Zr2V2C3 in Pm; r²SCAN; ΔHf: -0.6 eV/atom
La2CrN3 in Immm; r2SCAN+rVV10; ΔHf: -1.3 eV/atom
tetragonal LuB4 in No. 127; r2SCAN+rVV10; ΔHf: -0.6 eV/atom
lime (CaO); r2SCAN+U+rVV10; ΔHf: -3.3 eV/atom; vs observed: formation enthalpy -635 kJ/mol (298 K, Kubaschewski thermochemical tables)
hcp Tm in No. 194, spin-unpolarized; r²SCAN; ΔHf: 0.0 eV/atom
monoclinic WZr15Si16 in No. 8; r²SCAN; ΔHf: -0.9 eV/atom
hexagonal GaNaSiO4 in No. 173; r²SCAN; ΔHf: -2.5 eV/atom
orthorhombic ZnHf4N2 in No. 63; r²SCAN; ΔHf: -1.2 eV/atom
tetragonal PdTe in No. 84; r2SCAN+rVV10; ΔHf: -0.3 eV/atom; vs observed: PdTe (kotulskite, P63/mmc): formation enthalpy -37.7 kJ/mol (298.15 K)
orthorhombic RuSc3C4 in No. 71; r²SCAN; ΔHf: -0.6 eV/atom
BiInO2 in P63/mmc; r2SCAN+rVV10; ΔHf: -1.4 eV/atom
tetragonal SnCa16Ge15N32 in No. 82; r2SCANh; ΔHf: -0.8 eV/atom